Formula; Space group; Case; Method; Remark; Result; expt.
YAl4; Imma; -; PBEsol; -; cell volume per atom 18.6 Å^3/atom; -
TiGeSi2N4O2; P1; -; PBEsol; doubtful; hole effective mass (harmonic mean over directions) 3.198 m_e; -
MgBrI; P3m1; 2D sheet, 1L nanosheet; LDA; -; electron affinity 2.84 eV; -
W2Mo(10-10) surface; P-3m1; 15.4 Å slab; LDA; -; mean density of states in a window of roughly ±0.2 eV centred on EF 0.598 states/eV per atom; -
M'-type LuTaO4(010) surface; -; 10.8 Å slab; PBEsol; -; electron affinity 3.65 eV; -
Ga5BiAl2O12; R3; -; PBEsol; -; "crystallographic density Dx 6.611 g/cc; mean NN distance 1.934 angstrom; cell length a 5.071 angstrom; c-axis lattice parameter 27.20 angstrom; average distance between Bi and its 6 nearest neighbours 2.333 angstrom; average distance between Ga and its 6 nearest neighbours 2.022 angstrom"; -
nevskite (BiSe); -; point defect S_{Se} (site 1 of 3), 1-in-18 replacement; r2SCAN+D3(BJ); -; ΔE_sub 0.01 eV; -
Si7CGe6; Cm; -; PBE; -; mean density of states in a window of roughly ±0.4 eV centred on EF 0.072 states/eV per atom; -
TaNb3O8; Cmmm; -; PBE; -; "cell length a 7.004 angstrom; cell parameter along the b axis 7.010 angstrom; c-axis lattice parameter 5.836 angstrom; crystallographic density Dx 6.812 g/cc; mean NN distance 2.027 angstrom; closest atom–atom distance 2.017 angstrom"; -
Cd2SeTe; P3m1; point defect Cl_{Se}, 1-in-9 replacement; PBEsol; -; "cell length a 4.480 angstrom; c-axis lattice parameter 7.262 angstrom; average distance from the impurity site to the 4 nearest atoms 2.847 angstrom; ΔV/V (per-atom volumes) 1.224 %"; -
In5GaN6; P3m1; neutral N vacancy (site 1 of 6), 36-atom cell; revPBE+D3(BJ); -; "computed widest gap in the density of states around EF 0.261 eV; computed electronic gap between occupied and empty levels 0.000 eV"; -
Cd2SSe; P3m1; point defect As_{Se} (site 1 of 3), 1-in-9 replacement; PBEsol; -; ΔE_sub 1.99 eV; -
BiTeCl; P63mc; 2D sheet, layer count 2; LDA; -; computed min. direct gap 1.014 eV; BiTeCl (P63mc): band gap 0.77 eV (an absorption edge that doping may raise slightly, at 5 K, by infrared transmission, on thin flakes)
FeBr3; R-3; 2D sheet, layer count 2; PBE; -; magnetic moment per atom 1.25 μ_B/atom; -
fluorite-type CoSi2; Fm-3m; Ni substituting for Co, 1 in 8; PBEsol; -; "cell length a 5.317 angstrom; average distance from the impurity site to the 8 nearest atoms 2.328 angstrom; ΔV/V (per-atom volumes) 0.249 %"; -
RuNiSi2; P4/mmm; (110) surface, 4.1 Å film; RPBE; doubtful: it includes the strain energy of another functional's geometry; γ_surf 1.00 J/m^2; -
Ag5AuIn2; C222; -; PBEsol; -; ΔEf -0.09 eV per atom; -
CrF2(010) surface; P21/c; 9.3 Å slab; PBEsol; -; γ_surf 0.89 J/m^2; -
ScZrTiTaO8; I-4; -; PBEsol; -; hole effective mass (harmonic mean over directions) 1.664 m_e; -
CsRbTeSe4; Cm; neutral Te-on-Se antisite (site 2 of 2), 28-atom cell, from the pure elements; PBE; doubtful: it includes the strain energy of another functional's geometry; energy of formation 0.25 eV; -
Ba3Sr; Fm-3m; -; PET-OMAD-S (machine-learned potential); -; ΔEf 0.00 eV per atom; -
YMoSe3; P3m1; sheet, 1 layer; PBE+D3(BJ); -; "mean density of states in a window of roughly ±0.2 eV centred on EF 0.458 states/eV per atom; spin polarization near EF 7.18 %; maximum local spin moment 0.982 μ_B"; -
P2S3; P-1; 2D sheet, 1L nanosheet; PBE0@PBE; -; computed min. direct gap 3.983 eV; -
BaThTe4(110) surface; C2/m; 5.7 Å slab; r²SCAN; -; ionization potential 5.36 eV; -
MnNiP2S6; C2; sheet, 2 layers; rev-vdW-DF2; -; energy of cleavage 0.31 J/m^2; -
SnGeSeTe; R3m; -; r2SCAN+SOC; doubtful: the gap is so narrow that the bands may be inverted; hole effective mass (harmonic mean over directions) 0.077 m_e; -
GaAlO3; R-3; (10-11) surface, 8.1 Å film; PBE+D3(BJ); -; ionization potential 7.20 eV; -
Sb4S3Te3; C2/m; sheet, 2 layers; PBE+D3(BJ); -; ionization potential 4.97 eV; -
CeRuPO; P4/nmm; (100) surface, 7.9 Å film; PBEsol; -; vacuum work function 3.82 eV; -
InGaS3; R32; (10-10) surface, 3.7 Å film; PET-MAD-S 1.6 (machine-learned potential); -; γ_surf 0.07 J/m^2; -
MoP(10-10) surface; P63/mmc; 11.0 Å slab; PET-MAD-S 1.6 (machine-learned potential); -; γ_surf 1.64 J/m^2; -
InGaAlBP4; Cm; -; HSE06; doubtful: it includes the strain energy of another functional's geometry; mixing energy relative to Ga2AlBP4 and In2AlBP4 in the Cm structure 6.008 meV per atom; -